{"compound": "Cs3TlF6", "space_group": "Fm-3m", "method": "HSE06 hybrid DFT", "calculated minimum vertical gap between the valence and conduction bands [eV]": 6.07, "mass density [g cm⁻³]": 4.85, "decomposition energy (negative if stable) [meV/atom]": 28}
{"compound": "Li2Fe(SO4)2", "space_group": "P21/c", "method": "r2SCAN meta-GGA", "mass density [g cm⁻³]": 2.86, "decomposition energy (negative if stable) [meV/atom]": 13, "energy of cohesion [eV atom⁻¹]": 4.58}
{"compound": "Na2PtS3", "space_group": "C2/m", "method": "HSE06 hybrid DFT", "calculated band-gap energy [eV]": 2.0}
{"compound": "ZnBe2N2", "space_group": "I-4m2", "method": "BEEF-vdW", "E_f [eV atom⁻¹]": -0.6}
{"compound": "TlY2F7", "space_group": "Cmmm", "method": "r2SCAN0", "cell volume per atom [Å^3/atom]": 17}
{"compound": "K2WAs2", "space_group": "Ibam", "method": "r2SCAN meta-GGA", "mass density [g cm⁻³]": 4.51, "decomposition energy (negative if stable) [meV/atom]": 56, "energy of cohesion [eV atom⁻¹]": 3.50}
{"compound": "ScAsS", "space_group": "P4/nmm", "method": "r2SCAN meta-GGA", "magnetic moment per atom [μB per atom]": 0.0}
{"compound": "NaCoF3", "space_group": "P21/m", "method": "r2SCAN+U", "cell volume per atom [Å^3/atom]": 11, "experiment": "NaCoF3 (Pnma): volume 11.83 Å³/atom (293 K, diffraction)"}
{"compound": "Mg(BF4)Br", "space_group": "C2/c", "method": "HSE06 hybrid DFT", "calculated minimum vertical gap between the valence and conduction bands [eV]": 6.31}
{"compound": "YBO3", "space_group": "Pnma", "method": "r2SCAN meta-GGA", "magnetic moment per atom [μB per atom]": 0.0}
{"compound": "Ca2Mn3Sb2O12", "space_group": "R3", "method": "r2SCAN meta-GGA", "E_f [eV atom⁻¹]": -2.2}
{"compound": "TaIrB", "space_group": "Pnma", "method": "GGA-PBE", "calculated band-gap energy [eV]": 0.0}